formula & space group & case & method & remark & result & experimental value \\
\hline
trigonal Zr$_{4}$Si$_{2}$CN & P$\bar{3}$m1, no. 164 & - & DFT-r2SCAN & - & theoretical density 5.857 g/cm^3; ⟨d$_{NN}$⟩ 2.426 Å; cell length a 3.293 Å; cell length c 13.50 Å; average distance from the Zr site to its 3 nearest neighbors 2.293 Å & - \\
layered LiNiO$_{2}$ & R$\bar{3}$m, no. 166 & under 8 GPa & DFT-PBEsol & - & calculated E$_{gap}$ 0.0 eV & LiNiO2 (R-3m) at ambient pressure: band gap = 0.4 eV (powder) \\
tetragonal LaFe$_{4}$Al$_{8}$ & I4/mmm, no. 139 & under 5 GPa & DFT-r2SCAN & - & bulk modulus B$_{0}$ 132 GPa & - \\
hexagonal V$_{2}$MoCrN$_{4}$ & P$\bar{6}$m2, no. 187 & - & DFT-r2SCAN & - & volume 9 A^3/atom & - \\
triclinic AuSe$_{2}$Br$_{6}$ & P$\bar{1}$, no. 2 & under 1 GPa & rev-vdW-DF2 & - & density of states N(E) averaged over approximately E$_{F}$ ± 0.2 eV 0.312 states/eV per atom & - \\
trigonal Ta$_{2}$WS$_{4}$Se$_{2}$ & P3m1, no. 156 & - & rVV10 & - & volume 21 A^3/atom & - \\
trigonal Ba$_{5}$V$_{5}$O$_{14}$ & P$\bar{3}$m1, no. 164 & under 8 GPa & DFT-HSE06 & doubtful & largest single-site spin moment (m$_{max}$) 2.144 μ_B & - \\
cubic NiCu & Pm$\bar{3}$m, no. 221 & in the unit cell of IrCu & MS-B86bl & - & density of states N(E) averaged over approximately E$_{F}$ ± 0.2 eV 1.034 states/eV per atom; mean Fermi velocity ⟨v$_{F}$⟩ 3.276 10⁵ m/s; electron spin polarization in an energy window around E$_{F}$ -59.38 %; largest single-site spin moment (m$_{max}$) 0.517 μ_B & - \\
trigonal WVSTe$_{3}$ & P3m1, no. 156 & spins antiparallel between neighbouring (0001) planes & DFT (LDA) & doubtful: it includes the strain energy of another functional's geometry & total energy referenced to the ferromagnetically initialised calculation 0.24 meV per V atom & - \\
monoclinic Ag$_{2}$CuGa$_{2}$ & C2/m, no. 12 & - & DFT-PBEsol & - & density of states N(E) averaged over approximately E$_{F}$ ± 0.2 eV 0.295 states/eV per atom & - \\
orthorhombic WB & - & [010] axis strained uniaxially by +0.8% & DFT-PBEsol & - & volume 10 A^3/atom & unstrained WB (I41/amd): volume = 10.27 Å³/atom (diffraction) \\
triclinic ordered Cs$_{0.4}$Na$_{0.2}$Li$_{0.4}$Br & P1, no. 1 & +3% strain along [100], no Poisson relaxation & HSE12 & - & calculated E$_{gap}$ 5.7 eV & - \\
orthorhombic ordered MoIn$_{0.5}$Ga$_{0.5}$O$_{4}$ & Imm2, no. 44 & +3% [001]/[010] shear strain & DFT-r2SCAN & - & net spin moment 0.2 μ_B/atom & - \\
rhombohedral Cd$_{2}$Zn$_{5}$S$_{7}$ & R3m, no. 160 & - & Stillinger-Weber (force field) & - & G$_{H}$ 32.90 GPa; Hill Young's modulus E$_{H}$ 87.00 GPa; elastic tensor component C$_{11}$ 132.9 GPa; elastic tensor component C$_{12}$ 56.71 GPa; elastic tensor component C$_{13}$ 56.14 GPa; elastic tensor component C$_{33}$ 130.5 GPa & - \\
ZnY2SiN4 & I-42m & - & DFT-PBEsol & without LO-TO splitting & maximum zone-center phonon frequency (no LO-TO splitting) 748 cm⁻¹ & - \\
cubic Ag$_{3}$TlTiS$_{4}$ & P$\bar{4}$3m, no. 215 & - & BEEF-vdW & - & lowest zone-center optical phonon frequency (negative if imaginary) 28.20 cm⁻¹ & - \\